Calculated properties

Q: What does LDA give for NiCu3As2 (space group P-4m2, #115) (using the PtCu3As2 cell parameters)?
A: The density of states within about 0.2 eV of the Fermi level is 0.429 states/eV per atom.

Task: estimate the r2SCAN result for PdS (space group P6_3/mmc, #194).
Answer: volume 16.3 Å³ per atom
Experimentally, PdS (P42/m) has a volume of 17.08 Å³/atom (diffraction).

Q: What does rev-vdW-DF2 give for Ti2TaVSi8 (space group C222, #21)?
A: The energy of formation is -0.50 eV per atom.

Task: estimate the MACE-MPA-0 (machine-learned potential) result for orthorhombic PdGe.
Answer: volume 16.5 Å³ per atom
Experiment gives it a volume of 15.75 Å³/atom (diffraction).